## Mg<sub>3</sub>AlSbO<sub>7</sub> (I4mm, No. 107)
HSE06 with spin-orbit coupling results
band gap with spin-orbit coupling in HSE06: 3.52 eV
spin splitting at the valence edge in HSE06: 0.000 meV
Rashba coefficient of the valence edge in HSE06: 0.00 eV Å
spin splitting at the conduction edge in HSE06: 0.000 meV
Rashba coefficient of the conduction edge in HSE06: 0.01 eV Å
valley splitting of the valence edge in HSE06: 0.000 meV

## MgZn<sub>2</sub>Te<sub>3</sub> (Cc, No. 9)
HSE06 with spin-orbit coupling results
band gap with spin-orbit coupling in HSE06: 2.22 eV
spin splitting at the valence edge in HSE06: 0.000 meV
linear coefficient of the valence edge's spin splitting in HSE06: 0.01 eV Å
share of Rashba's pattern in the valence edge's spins in HSE06: 0.00 %
spin splitting at the conduction edge in HSE06: 0.000 meV
linear coefficient of the conduction edge's spin splitting in HSE06: 0.02 eV Å

## CaZn3Te4 (I-42m)
HSE06 with spin-orbit coupling results
band gap with spin-orbit coupling in HSE06: 1.86 eV
split-off energy of the valence edge in HSE06: 0.885 eV
spin splitting at the valence edge in HSE06: 0.000 meV
linear coefficient of the valence edge's spin splitting in HSE06: 0.05 eV Å
share of Rashba's pattern in the valence edge's spins in HSE06: 0.00 %
spin splitting at the conduction edge in HSE06: 0.000 meV

## B20 RuGe
HSE06 with spin-orbit coupling results
band gap with spin-orbit coupling in HSE06: 0.51 eV
spin splitting at the valence edge in HSE06: 85 meV
spin splitting at the conduction edge in HSE06: 95 meV
valley splitting of the valence edge in HSE06: 85 meV
excess of the least direct gap over the band gap with spin-orbit coupling in HSE06: 0.09 eV
expt.: band gap 0.15 eV (B20 cubic, ceramic, electrical resistivity)